Calculated properties

In the lab, ZnTe (F-43m) shows a thermal conductivity of 0.18 W/(cm K) (300 K, lattice part). In the lab, ZnTe (cubic, F-43m) shows a thermal conductivity of 0.18 W/(cm K) (300 K). When hexagonal zinc telluride (space group P63mc) is calculated with DFT-r2SCAN, the mean lattice thermal conductivity at 300 K is 17.32 W/(m K), the lattice thermal conductivity across the c axis at 300 K is 17.18 W/(m K) and the mean lattice thermal conductivity at 300 K with a single isotope of each element is 17.96 W/(m K). When barium zincate (space group Cmcm) is calculated with DFT-r2SCAN, the mean lattice thermal conductivity at 300 K is 4.850 W/(m K) and the mean lattice thermal conductivity at 300 K with a single isotope of each element is 4.879 W/(m K). We ran PET-OMAD-S (machine-learned potential) on ordered Mg0.5Zn0.5O (space group Cmmm) and found that its mean lattice thermal conductivity at 300 K is 24.70 W/(m K) and its mean lattice thermal conductivity at 300 K with a single isotope of each element is 26.14 W/(m K). We ran PET-OMat-S (machine-learned potential) on Al2 Ga1 N4 Sc1 (space group Cmmm) (pressure: 12 GPa) and found that its mean lattice thermal conductivity at 300 K is 18.49 W/(m K) and its mean lattice thermal conductivity at 300 K with a single isotope of each element is 18.63 W/(m K). When Be1 Hg3 Te4 (space group P-43m) is calculated with DFT-PBEsol (remark: doubtful), the mean lattice thermal conductivity at 300 K is 1.565 W/(m K) and the mean lattice thermal conductivity at 300 K with a single isotope of each element is 1.571 W/(m K). When TeO3 (space group R-3c) is calculated with PET-OMAD-S (machine-learned potential), the mean lattice thermal conductivity at 300 K is 43.47 W/(m K), the lattice thermal conductivity across the c axis at 300 K is 37.67 W/(m K), the lattice thermal conductivity along the c axis at 300 K is 55.08 W/(m K) and the mean lattice thermal conductivity at 300 K with a single isotope of each element is 45.15 W/(m K). We ran PET-OMAD-S (machine-learned potential) on Al1 In2 P3 (space group Imm2) and found that its mean lattice thermal conductivity at 300 K is 28.28 W/(m K) and its mean lattice thermal conductivity at 300 K with a single isotope of each element is 28.38 W/(m K). We ran PET-OMat-S (machine-learned potential) on ordered Mg0.5Zn0.5S (space group P3m1) (pressure: 4 GPa) and found that its mean lattice thermal conductivity at 300 K is 14.64 W/(m K), its lattice thermal conductivity across the c axis at 300 K is 15.69 W/(m K), its lattice thermal conductivity along the c axis at 300 K is 12.53 W/(m K) and its mean lattice thermal conductivity at 300 K with a single isotope of each element is 15.31 W/(m K). We ran PET-OMat-S (machine-learned potential) on Al2 Ga1 In1 N4 (space group P-42m) (biaxially strained by +1.6% in the (110) plane) and found that its mean lattice thermal conductivity at 300 K is 66.72 W/(m K), its lattice thermal conductivity across the c axis at 300 K is 72.16 W/(m K), its lattice thermal conductivity along the c axis at 300 K is 55.85 W/(m K) and its mean lattice thermal conductivity at 300 K with a single isotope of each element is 67.86 W/(m K). When Mg6 O7 Zn1 (space group I4/mmm) is calculated with DFT-r2SCAN, the mean lattice thermal conductivity at 300 K is 23.63 W/(m K), the lattice thermal conductivity across the c axis at 300 K is 27.84 W/(m K) and the mean lattice thermal conductivity at 300 K with a single isotope of each element is 24.99 W/(m K). We ran PET-MAD-S 1.6 (machine-learned potential) on Föppl-structure lithium peroxide (biaxially strained by +0.8% in the (10-10) plane) and found that its mean lattice thermal conductivity at 300 K is 6.253 W/(m K), its lattice thermal conductivity across the c axis at 300 K is 6.655 W/(m K), its lattice thermal conductivity along the c axis at 300 K is 5.450 W/(m K) and its mean lattice thermal conductivity at 300 K with a single isotope of each element is 6.320 W/(m K). When Al2CO (space group P-4m2) (-1% biaxial strain in the (001) plane) is calculated with PET-OMAD-S (machine-learned potential), the mean lattice thermal conductivity at 300 K is 51.92 W/(m K), the lattice thermal conductivity across the c axis at 300 K is 56.66 W/(m K), the lattice thermal conductivity along the c axis at 300 K is 42.46 W/(m K) and the mean lattice thermal conductivity at 300 K with a single isotope of each element is 52.01 W/(m K). Experiment gives GaSb (F-43m) a thermal conductivity of 40 W/(m K) (300 K). When zinc-blende GaSb (space group F-43m) is calculated with PET-OMat-S (machine-learned potential), the mean lattice thermal conductivity at 300 K is 24.27 W/(m K) and the mean lattice thermal conductivity at 300 K with a single isotope of each element is 24.81 W/(m K). We ran DFT-PBEsol on As2 In4 P1 Sb1 (space group Pmm2) (remark: doubtful: two programs disagree under PBEsol) and found that its mean lattice thermal conductivity at 300 K is 11.24 W/(m K). When As1 Ga3 P2 (space group P63mc) is calculated with PET-MAD-S 1.6+D3(BJ) (machine-learned potential), the mean lattice thermal conductivity at 300 K is 40.62 W/(m K), the lattice thermal conductivity across the c axis at 300 K is 44.78 W/(m K), the lattice thermal conductivity along the c axis at 300 K is 32.32 W/(m K) and the mean lattice thermal conductivity at 300 K with a single isotope of each element is 42.16 W/(m K). When Al1 Ga1 N3 Sc1 (space group Imm2) (pressure: 2.5 GPa) is calculated with PET-OMAD-S (machine-learned potential), the mean lattice thermal conductivity at 300 K is 8.910 W/(m K) and the mean lattice thermal conductivity at 300 K with a single isotope of each element is 8.931 W/(m K). We ran DFT-r2SCAN on CuCNTe (space group R3m) (remark: doubtful: two programs disagree under PBEsol) and found that its mean lattice thermal conductivity at 300 K is 3.739 W/(m K), its lattice thermal conductivity across the c axis at 300 K is 2.946 W/(m K), its lattice thermal conductivity along the c axis at 300 K is 5.327 W/(m K) and its mean lattice thermal conductivity at 300 K with a single isotope of each element is 3.761 W/(m K). Experimentally, CdSe (hexagonal, P63mc) has a thermal conductivity of 0.09 W/(cm K), or 9 W/(m K). We ran PET-MAD-S 1.6 (machine-learned potential) on zinc-blende cadmium selenide and found that its mean lattice thermal conductivity at 300 K is 9.887 W/(m K) and its mean lattice thermal conductivity at 300 K with a single isotope of each element is 10.25 W/(m K). When Bi1 Br3 Sr3 (space group Pm-3m) is calculated with DFT-PBEsol (remark: doubtful: two programs disagree under PBEsol), the mean lattice thermal conductivity at 300 K is 1.423 W/(m K) and the mean lattice thermal conductivity at 300 K with a single isotope of each element is 1.427 W/(m K). We ran PET-MAD-S 1.6 (machine-learned potential) on ordered Ba0.25Sr0.75O (space group Pm-3m) (pressure: 2 GPa) and found that its mean lattice thermal conductivity at 300 K is 5.164 W/(m K) and its mean lattice thermal conductivity at 300 K with a single isotope of each element is 5.173 W/(m K). We ran PET-MAD-S 1.6+D3(BJ) (machine-learned potential) on Zn2VN3 (space group Cmc21) and found that its mean lattice thermal conductivity at 300 K is 32.38 W/(m K) and its mean lattice thermal conductivity at 300 K with a single isotope of each element is 34.06 W/(m K). When wurtzite MgSe (space group P63mc) (-1.2% biaxial strain in the (10-10) plane) is calculated with PET-MAD-S 1.6 (machine-learned potential), the mean lattice thermal conductivity at 300 K is 21.71 W/(m K), the lattice thermal conductivity across the c axis at 300 K is 20.55 W/(m K), the lattice thermal conductivity along the c axis at 300 K is 24.04 W/(m K) and the mean lattice thermal conductivity at 300 K with a single isotope of each element is 23.76 W/(m K). When InGa2As3 (space group C222) is calculated with PET-MAD-S 1.6+D3(BJ) (machine-learned potential), the mean lattice thermal conductivity at 300 K is 17.07 W/(m K) and the mean lattice thermal conductivity at 300 K with a single isotope of each element is 17.17 W/(m K). When As1 B3 N2 (space group I-4m2) (pressure: 7.5 GPa) is calculated with PET-OMat-S+D3(BJ) (machine-learned potential), the mean lattice thermal conductivity at 300 K is 113.2 W/(m K), the lattice thermal conductivity across the c axis at 300 K is 138.6 W/(m K) and the mean lattice thermal conductivity at 300 K with a single isotope of each element is 119.3 W/(m K). When Ba1 Br2 Ca1 F2 (space group P4mm) is calculated with DFT-r2SCAN (remark: doubtful: two programs disagree under PBEsol), the mean lattice thermal conductivity at 300 K is 1.108 W/(m K), the lattice thermal conductivity across the c axis at 300 K is 1.361 W/(m K), the lattice thermal conductivity along the c axis at 300 K is 0.603 W/(m K) and the mean lattice thermal conductivity at 300 K with a single isotope of each element is 1.110 W/(m K). We ran PET-OMAD-S (machine-learned potential) on ordered Ga0.5Al0.5N (space group R-3m) (pressure: 6 GPa) and found that its mean lattice thermal conductivity at 300 K is 21.41 W/(m K), its lattice thermal conductivity across the c axis at 300 K is 22.22 W/(m K), its lattice thermal conductivity along the c axis at 300 K is 19.78 W/(m K) and its mean lattice thermal conductivity at 300 K with a single isotope of each element is 21.57 W/(m K). We ran PET-MAD-S 1.6 (machine-learned potential) on zinc-blende Si0.5Ge0.5 and found that its mean lattice thermal conductivity at 300 K is 141.1 W/(m K) and its mean lattice thermal conductivity at 300 K with a single isotope of each element is 200.1 W/(m K). Measurements on unstrained ZnS (phase not stated) find a thermal conductivity of 27 W/(m K) (polycrystal, CVD, multispectral grade). Measurements on unstrained ZnS (wurtzite, P63mc) find a thermal conductivity of 27 W/(m K) (in the basal plane). Measurements on unstrained ZnS (zincblende, F-43m) find a thermal conductivity of 26.4 W/(m K) (273 K, mineral). When wurtzite zinc sulfide (-1.6% axial strain in the [11-20] direction) is calculated with PET-OMAD-S (machine-learned potential), the mean lattice thermal conductivity at 300 K is 41.99 W/(m K), the lattice thermal conductivity across the c axis at 300 K is 41.84 W/(m K), the lattice thermal conductivity along the c axis at 300 K is 42.28 W/(m K) and the mean lattice thermal conductivity at 300 K with a single isotope of each element is 47.95 W/(m K). We ran DFT-r2SCAN on Cd2HgS2Te (space group P3m1) (remark: doubtful: two programs disagree under PBEsol) and found that its mean lattice thermal conductivity at 300 K is 1.379 W/(m K), its lattice thermal conductivity across the c axis at 300 K is 1.595 W/(m K), its lattice thermal conductivity along the c axis at 300 K is 0.946 W/(m K) and its mean lattice thermal conductivity at 300 K with a single isotope of each element is 1.389 W/(m K). When Al2 Ga1 N3 (space group Imm2) (pressure: 9 GPa) is calculated with PET-MAD-S 1.6 (machine-learned potential), the mean lattice thermal conductivity at 300 K is 134.2 W/(m K) and the mean lattice thermal conductivity at 300 K with a single isotope of each element is 142.4 W/(m K). When Hf1 O8 Ti1 Zr2 (space group C222) is calculated with DFT-PBEsol (remark: doubtful: two programs disagree under PBEsol), the mean lattice thermal conductivity at 300 K is 5.746 W/(m K) and the mean lattice thermal conductivity at 300 K with a single isotope of each element is 5.763 W/(m K). We ran DFT-PBEsol on HfSnO4 (space group P21/c) (remark: doubtful: two programs disagree under PBEsol) and found that its mean lattice thermal conductivity at 300 K is 16.22 W/(m K) and its mean lattice thermal conductivity at 300 K with a single isotope of each element is 16.43 W/(m K).